Simulation summary

compound  space group  system  method  result  expt.
Y₂LuAlO₆  R-3, no. 148  -  r2SCAN  lattice parameter along the a axis 5.603 Å; c lattice constant 13.33 Å; ρ_calc 6.538 g/cm3; nearest-neighbor distance averaged over all atoms 2.011 Å; Y–neighbour distance averaged over the 6 closest atoms 2.342 Å  -
Al₂NP  Pmc2₁, no. 26  pressurized to 12 GPa  r2SCAN  lattice parameter along the a axis 3.380 Å; lattice parameter b 5.887 Å; c lattice constant 5.474 Å; ρ_calc 3.017 g/cm3; nearest-neighbor distance averaged over all atoms 1.976 Å; distance from aluminum to the closest atom in its first coordination shell 1.867 Å  -
Pb3Sn2S4Se  R3m  -1.6% biaxial strain in the (0001) plane  r2SCAN  lattice parameter along the a axis 4.135 Å; ρ_calc 6.837 g/cm3; nearest-neighbor distance averaged over all atoms 2.937 Å; distance from sulfur to the closest atom in its first coordination shell 2.900 Å; first-shell S bond distance (max.) 2.976 Å; strain perpendicular to the (0001) plane 1.784 %  -
Na₂CsNbO₄  I-42m, no. 121  biaxial ε∥ = -1%, (001) plane  r2SCAN  lattice parameter along the a axis 5.947 Å; c lattice constant 8.022 Å; ρ_calc 3.930 g/cm3; nearest-neighbor distance averaged over all atoms 2.118 Å; distance from oxygen to the closest atom in its first coordination shell 1.856 Å; first-shell O bond distance (max.) 1.856 Å  -
AuSiAs  R3m, no. 160  -  r2SCAN  lattice parameter along the a axis 3.649 Å; c lattice constant 17.67 Å; ρ_calc 7.334 g/cm3; nearest-neighbor distance averaged over all atoms 2.334 Å  -
AlBP₂  P-4m2, no. 115  biaxial ε∥ = +1%, (001) plane  r2SCAN  lattice parameter along the a axis 3.522 Å; c lattice constant 5.180 Å; ρ_calc 2.578 g/cm3; nearest-neighbor distance averaged over all atoms 2.131 Å; distance from boron to the closest atom in its first coordination shell 2.069 Å; first-shell B bond distance (max.) 2.069 Å  -
CsAgCdTe2  I-4m2  -  r2SCAN  lattice parameter along the a axis 4.636 Å; c lattice constant 16.00 Å; ρ_calc 5.875 g/cm3; nearest-neighbor distance averaged over all atoms 3.120 Å  -
YCrF6  R-3  -  HSE06  lattice parameter along the a axis 5.761 Å; c lattice constant 14.11 Å; ρ_calc 3.130 g/cm3; nearest-neighbor distance averaged over all atoms 1.938 Å; distance from yttrium to the closest atom in its first coordination shell 2.169 Å; first-shell Y bond distance (max.) 2.169 Å  -
InGaZnO4  R3m  -1% biaxial strain in the (11-20) plane  r2SCAN  lattice parameter along the a axis 3.303 Å; c lattice constant 25.55 Å; ρ_calc 6.411 g/cm3; nearest-neighbor distance averaged over all atoms 1.975 Å; distance from indium to the closest atom in its first coordination shell 2.174 Å; first-shell In bond distance (max.) 2.198 Å  InGaZnO4 (amorphous): density 5.9 g/cm³ (film, X-ray reflectivity)
zincblende BeO  -  -  r2SCAN  lattice parameter along the a axis 3.801 Å; ρ_calc 3.024 g/cm3; nearest-neighbor distance averaged over all atoms 1.646 Å; O–neighbour distance averaged over the 4 closest atoms 1.646 Å  BeO (P63mc): density 2.9 g/cm³ (discontinuous fibre)
Cu2CdSiS2Te2  C2  +2% uniaxial strain along [001]  HSE06  lattice parameter along the a axis 12.32 Å; lattice parameter b 5.784 Å; c lattice constant 5.925 Å; ρ_calc 5.153 g/cm3; nearest-neighbor distance averaged over all atoms 2.350 Å; distance from silicon to the closest atom in its first coordination shell 2.165 Å  -
BaSr₃Pd  Pm-3m, no. 221  -  r2SCAN  lattice parameter along the a axis 6.154 Å; ρ_calc 3.609 g/cm3; nearest-neighbor distance averaged over all atoms 3.332 Å  -
Pt₃TeS₄Se  R3, no. 146  -  r2SCAN+D3(BJ)  lattice parameter along the a axis 6.337 Å; c lattice constant 15.52 Å; ρ_calc 8.490 g/cm3; nearest-neighbor distance averaged over all atoms 2.430 Å; Pt–neighbour distance averaged over the 6 closest atoms 2.463 Å  -
2H-AgAlO₂  -  +1.5% axial strain in the [1-100] direction  r2SCAN  lattice parameter along the a axis 2.909 Å; c lattice constant 12.23 Å; ρ_calc 6.238 g/cm3; nearest-neighbor distance averaged over all atoms 1.964 Å; distance from aluminum to the closest atom in its first coordination shell 1.915 Å; first-shell Al bond distance (max.) 1.938 Å  unstrained AgAlO2 (P63/mmc): a = 2.896, c = 12.219 Å (structure determination)
C₃BrN  P2₁/m, no. 11  pressurized to 1 GPa  HSE06+D3  lattice parameter along the a axis 5.059 Å; lattice parameter b 6.121 Å; c lattice constant 5.965 Å; ρ_calc 2.353 g/cm3; nearest-neighbor distance averaged over all atoms 1.299 Å; distance from carbon to the closest atom in its first coordination shell 1.159 Å  -
YZrIr₂Al  I-4m2, no. 119  -  r2SCAN  lattice parameter along the a axis 4.130 Å; c lattice constant 11.66 Å; ρ_calc 9.881 g/cm3; nearest-neighbor distance averaged over all atoms 2.721 Å; distance from aluminum to the closest atom in its first coordination shell 2.627 Å; first-shell Al bond distance (max.) 2.920 Å  -
CsK₂AsO₄  I-42m, no. 121  -  r2SCAN  lattice parameter along the a axis 6.396 Å; c lattice constant 7.874 Å; ρ_calc 3.609 g/cm3; nearest-neighbor distance averaged over all atoms 2.126 Å  -
Mg₂Sc₂Zn  I4/mmm, no. 139  -  r2SCAN  lattice parameter along the a axis 3.194 Å; c lattice constant 20.82 Å; ρ_calc 3.188 g/cm3; nearest-neighbor distance averaged over all atoms 2.988 Å; Zn–neighbour distance averaged over the 8 closest atoms 2.878 Å  -
InVSe₂  P-6m2, no. 187  -  r2SCAN  lattice parameter along the a axis 3.334 Å; c lattice constant 8.991 Å; ρ_calc 6.210 g/cm3; nearest-neighbor distance averaged over all atoms 2.589 Å; V–neighbour distance averaged over the 6 closest atoms 2.469 Å  -
Si3C2  Cm  +1.6% biaxial strain in the (001) plane  r2SCAN  lattice parameter along the a axis 18.26 Å; lattice parameter b 2.986 Å; c lattice constant 4.616 Å; ρ_calc 2.957 g/cm3; nearest-neighbor distance averaged over all atoms 1.867 Å; distance from silicon to the closest atom in its first coordination shell 1.848 Å  -
Pb₄Cd₂Se₅Te  P-3m1, no. 164  -  HSE06  lattice parameter along the a axis 4.295 Å; c lattice constant 21.01 Å; ρ_calc 7.796 g/cm3; nearest-neighbor distance averaged over all atoms 3.011 Å; distance from tellurium to the closest atom in its first coordination shell 3.032 Å; first-shell Te bond distance (max.) 3.032 Å  -
LiO  P-6m2, no. 187  -  r2SCAN  lattice parameter along the a axis 3.087 Å; c lattice constant 3.933 Å; ρ_calc 2.347 g/cm3; nearest-neighbor distance averaged over all atoms 1.789 Å; distance from lithium to the closest atom in its first coordination shell 1.940 Å; first-shell Li bond distance (max.) 2.148 Å  LiO (P63/mmc): density 2.26 g/cm³
Cs₂H₂FCl₃  Fmm2, no. 42  +2.4% axial strain in the [100] direction  r2SCAN  lattice parameter along the a axis 8.961 Å; lattice parameter b 9.968 Å; c lattice constant 10.20 Å; ρ_calc 2.868 g/cm3; nearest-neighbor distance averaged over all atoms 1.939 Å; distance from cesium to the closest atom in its first coordination shell 3.512 Å  -
AlCoRhNi  Pmmm, no. 47  -  PBEsol  lattice parameter along the a axis 3.523 Å; lattice parameter b 3.627 Å; c lattice constant 3.734 Å; ρ_calc 8.616 g/cm3; nearest-neighbor distance averaged over all atoms 2.528 Å  -